Computed values

Crystal	Space group	Case	Theory	Remark	Result	lab value
ScVGe₂ (100) surface	Pmn2₁	5.6 Å thick layer	TPSS	doubtful: it includes the strain energy of another functional's geometry	surface energy σ 1.27 J m-2	-
ordered Sn₀.₂₅Ge₀.₇₅	P6₃mc	neutral v_Ge center (next to 1 Ge and 3 Sn), in the tin-rich limit, using a cell of 32 atoms	GGA-PBE	doubtful: it includes the strain energy of another functional's geometry	formation enthalpy 0.76 eV	-
InBi (11-20) surface	P6₃/mmc	6.5 Å thick layer	r²SCAN	-	DOS within ~0.4 eV of E_F 0.550 states/eV per atom	-
PtSeTe	P3m1	-	LDA	doubtful: it includes the strain energy of another functional's geometry	E_form -0.28 eV atom⁻¹	-
GeSi₂O₆	C2	Al_Si center, 25% Al-doped	GGA-PBEsol	-	a-axis lattice constant 8.699 angstrom; lattice parameter b 5.050 angstrom; lattice parameter c 5.662 angstrom; average bond length at the dopant site (4 nearest neighbors) 1.745 angstrom; volume change per atom 5.969 %	-
hexagonal ReB₂	-	Se_B center, 1 out of 16	GGA-PBE	-	substitutional energy 5.15 eV	-
ZrMoN₂ (11-20) surface	P-6m2	4.4 Å thick layer	GGA-PBEsol	-	surface energy σ 2.48 J m-2	-
ordered RuGe₀.₅Si₀.₅ (100) surface	P2₁	14.4 Å thick layer	GGA-PBE	-	surface energy σ 1.76 J m-2	-
Zr₂CN	R-3m	neutral v_C center, 28-atom cell, chemical potentials of the pure elements	GGA-PBE	doubtful: it includes the strain energy of another functional's geometry	formation enthalpy 1.52 eV	-
Ta₂W₂Se₇Te	P1	I_Se center (site 6 of 7), 1 out of 14	r²SCAN+D3(BJ)	-	DOS within ~0.4 eV of E_F 0.350 states/eV per atom	-
ordered HgTe₀.₇₅Se₀.₂₅	P-43m	-	Stillinger-Weber (force field)	-	bulk modulus B 44 GPa	-
PbBi	P4/mmm	-	GGA-PBE	-	computed energy gap 0.00 eV	-
B1 InN	-	-	GGA-PBEsol	-	V/N 12.6 Å3/atom	InN (P63mc): volume 15.39 Å³/atom (diffraction)
ordered GaAs₀.₂₅Sb₀.₇₅	R3m	S_As center, 1 out of 4	MACE-MPA-0 (machine-learned potential)	-	substitutional energy -0.01 eV	-
CuZnAsBr	R3m	-	PBE+D3(BJ)	-	lowest optical-branch frequency at the BZ center (negative for an imaginary mode) 41.41 1/cm	-
cubic Ca₂Ge	-	neutral v_Ge center, cell size N_atoms = 48	GGA-PBEsol	doubtful: the moment doesn't fit the electron count, so bands are partly filled on this k-mesh	total magnetic moment per cell 1.236 μB; largest local magnetic moment (spin contribution) 0.013 μB	-